Calculations on K2Sn2Se5 (#15) (biaxially strained by +1% in the (010) plane) with PBEsol yield a lattice constant a of 11.66 Å, a lattice constant b of 8.102 Å, a lattice constant c of 12.00 Å, a density of 4.370 g/cm³, a mean distance to the nearest neighbour of 2.729 Å and a shortest distance from K to its first shell of neighbours of 3.272 Å.
Calculations on Hf2Ni3Ge (#194) with PBE yield a lattice constant a of 5.024 Å and a lattice constant c of 7.867 Å.
Calculations on Heusler TiCo2Sn (Fm-3m) with PBEsol yield a lattice constant a of 6.004 Å, a density of 8.731 g/cm³ and a mean distance to the nearest neighbour of 2.600 Å. When TiCo2Sn (Fm-3m) is measured, a = 6.066 Å (L2_1 Heusler, 300 K) and the density is 8.49 g/cm³ (AlCu2Mn type, X-ray density).
Calculations on Al8C3N4 (R-3m) (at 5 GPa) with PBEsol yield a lattice constant a of 3.188 Å, a lattice constant c of 54.98 Å, a density of 3.170 g/cm³, a mean distance to the nearest neighbour of 1.874 Å, a shortest distance from N to its first shell of neighbours of 1.831 Å and a longest distance from N to its first shell of neighbours of 1.957 Å. Experimentally, Al8C3N4 (21R, R-3m) at ambient pressure has a = 3.211, c = 55.08 Å. Experimentally, Al8C3N4 (R-3m) at ambient pressure has a density of 3.05 g/cm³.
With PBE, we obtain for TiNb2MoCo8 (#115) a lattice constant a of 4.730 Å, a lattice constant c of 6.680 Å, a density of 8.901 g/cm³ and a mean distance to the nearest neighbour of 2.484 Å.
With r2SCAN, we obtain for Pb5C4Ge (#156) a lattice constant a of 3.853 Å, a lattice constant c of 16.39 Å, a density of 9.118 g/cm³, a mean distance to the nearest neighbour of 2.345 Å, a shortest distance from C to its first shell of neighbours of 2.273 Å and a longest distance from C to its first shell of neighbours of 2.351 Å.
Calculations on YScNb2O8 (P1) (-0.5% uniaxial strain along [010]) with PBE yield a lattice constant a of 5.153 Å, a lattice constant b of 5.124 Å, a lattice constant c of 5.382 Å, a density of 5.288 g/cm³, a mean distance to the nearest neighbour of 2.013 Å and a shortest distance from Y to its first shell of neighbours of 2.198 Å.
Calculations on InAlN2 (#26) with PBE yield a lattice constant a of 3.322 Å, a lattice constant b of 5.816 Å, a lattice constant c of 5.424 Å, a density of 5.382 g/cm³, a mean distance to the nearest neighbour of 1.973 Å and a shortest distance from Al to its first shell of neighbours of 1.897 Å.
Calculations on Mn2FePtNi4 (#25) with PBEsol yield a lattice constant a of 3.574 Å, a lattice constant b of 3.581 Å, a lattice constant c of 7.156 Å, a density of 10.80 g/cm³, a mean distance to the nearest neighbour of 2.490 Å and a shortest distance from Fe to its first shell of neighbours of 2.471 Å.
Calculations on BaSr2Ni6O12 (#174) with PBE+U yield a lattice constant a of 9.408 Å and a lattice constant c of 3.129 Å.
Calculations on Pr5Cr2Sb (#140) with PBE yield a lattice constant a of 8.142 Å and a lattice constant c of 14.11 Å.
Calculations on InGaAsP (Cm) (-2% biaxial strain in the (010) plane) with PBEsol yield a lattice constant a of 13.29 Å, a lattice constant b of 4.134 Å, a lattice constant c of 6.919 Å, a density of 5.152 g/cm³, a mean distance to the nearest neighbour of 2.413 Å and a shortest distance from Ga to its first shell of neighbours of 2.329 Å.
Calculations on MnFe6Pt (P4/mmm) with PBEsol yield a lattice constant a of 4.037 Å, a lattice constant c of 5.748 Å, a density of 10.37 g/cm³ and a mean distance to the nearest neighbour of 2.457 Å.
With PBE, we obtain for InAl3O6 (Cm) (+1% biaxial strain in the (001) plane) a lattice constant a of 12.53 Å, a lattice constant b of 3.100 Å, a lattice constant c of 5.833 Å, a density of 4.386 g/cm³, a mean distance to the nearest neighbour of 1.837 Å and a shortest distance from O to its first shell of neighbours of 1.756 Å.
Calculations on FeNiB (Ima2) (-2.4% uniaxial strain along [010]) with PBEsol yield a lattice constant a of 4.213 Å, a lattice constant b of 4.868 Å, a lattice constant c of 5.000 Å, a density of 8.118 g/cm³, a mean distance to the nearest neighbour of 2.110 Å and a shortest distance from Fe to its first shell of neighbours of 2.106 Å.
With PBE, we obtain for Cs4HgCdTe2 (#166) (biaxially strained by -1% in the (0001) plane) a lattice constant a of 6.394 Å, a lattice constant c of 31.80 Å, a density of 4.866 g/cm³, a mean distance to the nearest neighbour of 3.919 Å, a shortest distance from Hg to its first shell of neighbours of 3.918 Å and a longest distance from Hg to its first shell of neighbours of 3.964 Å.
With r2SCAN, we obtain for Ga5AlN6 (#146) (biaxially strained by -0.8% in the (0001) plane) a lattice constant a of 5.453 Å, a lattice constant c of 15.54 Å, a density of 5.720 g/cm³, a mean distance to the nearest neighbour of 1.915 Å, a shortest distance from Al to its first shell of neighbours of 1.881 Å and a longest distance from Al to its first shell of neighbours of 1.898 Å.
With PBE, we obtain for InAl2P3 (#156) (under 8 GPa) a lattice constant a of 3.876 Å, a lattice constant c of 9.526 Å, a density of 3.506 g/cm³ and a mean distance to the nearest neighbour of 2.340 Å.
With PBEsol, we obtain for α-B6O (uniaxial strain ε = -0.8% along [1-100]) a lattice constant a of 5.341 Å, a lattice constant c of 12.27 Å, a density of 2.645 g/cm³, a mean distance to the nearest neighbour of 1.571 Å, a shortest distance from O to its first shell of neighbours of 1.480 Å and a longest distance from O to its first shell of neighbours of 1.485 Å. Measurements on unstrained B6O (R-3m) find a = 5.386, c = 12.319 Å (diffraction) and a density of 2.601 g/cm³.
With PBE, we obtain for BaTiO2S (#6) a lattice constant a of 4.913 Å, a lattice constant b of 3.793 Å, a lattice constant c of 4.994 Å, a density of 4.447 g/cm³, a mean distance to the nearest neighbour of 2.119 Å and a β of the conventional cell of 90.22 °.
Calculations on Hf3ZrNb2N6 (#156) (biaxially strained by +1.2% in the (0001) plane) with r2SCAN yield a lattice constant a of 3.214 Å, a lattice constant c of 15.42 Å, a density of 10.80 g/cm³, a mean distance to the nearest neighbour of 2.238 Å, a shortest distance from Hf to its first shell of neighbours of 2.211 Å and a longest distance from Hf to its first shell of neighbours of 2.288 Å.
Calculations on NbS2 (#164) (biaxially strained by +1% in the (0001) plane) with PBE+D3(BJ) yield a lattice constant a of 3.350 Å, a lattice constant c of 5.700 Å, a density of 4.707 g/cm³, a mean distance to the nearest neighbour of 2.473 Å, a shortest distance from Nb to its first shell of neighbours of 2.473 Å and a longest distance from Nb to its first shell of neighbours of 2.473 Å. As measured, NbS2 (P-3m1) has a = 3.42, c = 5.938 Å (film, 293 K, synchrotron powder XRD). As measured, unstrained NbS2 (R3m) has a density of 4.54 g/cm³.
Calculations on Fe3SSe2 (P-6m2) (-0.8% uniaxial strain along [1-100]) with PBE yield a lattice constant a of 3.692 Å, a lattice constant c of 15.33 Å, a density of 6.535 g/cm³, a mean distance to the nearest neighbour of 2.418 Å, a shortest distance from S to its first shell of neighbours of 2.384 Å and a longest distance from S to its first shell of neighbours of 2.484 Å.
With r2SCAN, we obtain for Th2SbN2 (#139) (biaxially strained by -2% in the (001) plane) a lattice constant a of 3.970 Å, a lattice constant c of 14.12 Å, a density of 9.160 g/cm³, a mean distance to the nearest neighbour of 2.583 Å, a shortest distance from Sb to its first shell of neighbours of 3.653 Å and a longest distance from Sb to its first shell of neighbours of 4.049 Å. In experiments on unstrained Th2SbN2 ((Na0.25Bi0.75)2O2Cl type, I4/mmm), the density is 9.17 g/cm³ (X-ray density). In experiments on unstrained Th2SbN2 (I4/mmm), a = 4.049, c = 13.57 Å (diffraction).
Calculations on YLiS2O8 (#38) (under 5 GPa) with LDA yield a lattice constant a of 6.453 Å, a lattice constant b of 6.589 Å, a lattice constant c of 5.989 Å, a density of 3.756 g/cm³, a mean distance to the nearest neighbour of 1.579 Å and a shortest distance from O to its first shell of neighbours of 1.449 Å.
Calculations on La2YTaO7 (#65) (under 10 GPa) with PBEsol yield a lattice constant a of 7.175 Å, a lattice constant b of 10.69 Å, a lattice constant c of 3.881 Å, a density of 7.356 g/cm³, a mean distance to the nearest neighbour of 2.107 Å and a shortest distance from Y to its first shell of neighbours of 2.327 Å.
With PBE, we obtain for Na2O (P63/mmc) (at 0.5 GPa) a lattice constant a of 3.902 Å, a lattice constant c of 6.134 Å, a density of 2.545 g/cm³, a mean distance to the nearest neighbour of 2.410 Å and a mean distance from the O site to its 3 nearest neighbours of 2.253 Å. Experiment gives Na2O (Fm-3m) at ambient pressure a density of 2.395 g/cm³.
With PBEsol, we obtain for Si2GeO6 (#5) (biaxially strained by -3% in the (001) plane) a lattice constant a of 8.396 Å, a lattice constant b of 4.774 Å, a lattice constant c of 5.585 Å, a density of 3.335 g/cm³, a mean distance to the nearest neighbour of 1.649 Å and a shortest distance from Ge to its first shell of neighbours of 1.756 Å.
Calculations on ErCr7O12 (#204) with PBE+U yield a lattice constant a of 7.476 Å.
Calculations on SnPb5 (#119) (under 1 GPa) with PBEsol yield a lattice constant a of 4.788 Å, a lattice constant c of 20.39 Å, a density of 8.205 g/cm³, a mean distance to the nearest neighbour of 2.926 Å and a mean distance from the Sn site to its 4 nearest neighbours of 2.901 Å.
Calculations on SrBaHf2O6 (#123) (biaxially strained by +0.8% in the (110) plane) with PBE yield a lattice constant a of 4.176 Å, a lattice constant c of 8.406 Å, a density of 7.682 g/cm³, a mean distance to the nearest neighbour of 2.255 Å, a shortest distance from Ba to its first shell of neighbours of 2.933 Å and a longest distance from Ba to its first shell of neighbours of 3.003 Å.
With PBE, we obtain for VMn3O8 (#47) a lattice constant a of 2.861 Å, a lattice constant b of 6.313 Å, a lattice constant c of 6.354 Å, a density of 4.974 g/cm³, a mean distance to the nearest neighbour of 1.897 Å and a shortest distance from O to its first shell of neighbours of 1.891 Å.